Computed values

C₇H₄Br₂Se (P2₁/m) was studied in r2SCAN+D3(BJ), where its compression modulus equals 12 GPa.
Within r2SCAN meta-GGA, intermetallic Mg₂ZrCu (P4/mmm) is found to have a V/N of 19 Å3/atom.
Within PET-MAD-S 1.6 (machine-learned potential), TiNbN2 (P4/mmm) (+0.8% biaxial strain in the (001) plane) is found to have a V/N of 10 Å3/atom.
As measured, SnSe (orthorhombic, Pnma) at ambient pressure has a smallest direct gap of 1.2 eV (300 K). Within HISS, β-SnSe (P = 0.5 GPa) is found to have a calculated direct band gap of 0.857 eV.
Within vdW-DF-cx, CoPt2Ni8 (C2/m) is found to have an average DOS within approximately ±0.4 eV of the Fermi level of 1.411 states/eV per atom, a spin polarisation near the Fermi level of -55.18 % and a largest local magnetic moment (spin contribution) of 1.787 Bohr magnetons.
B5PAs3Sb (R3m) was studied in HSE06 hybrid DFT, where its calculated band gap equals 1.1 eV.
Experimentally, La2Zr2O7 (Fd-3m) has a volume of 14.26 Å³/atom (diffraction). Within PET-OMat-S (machine-learned potential), lanthanum zirconium oxide (La₂Zr₂O₇) (Fd3̄m) is found to have a V/N of 15 Å3/atom.
ordered PbS₀.₂₅Se₀.₅Te₀.₂₅ (P4mm) was studied in PET-MAD-S 1.6 (machine-learned potential) (remark: without LO-TO splitting), where its maximum zone-center phonon frequency (no LO-TO splitting) equals 192 cm-1.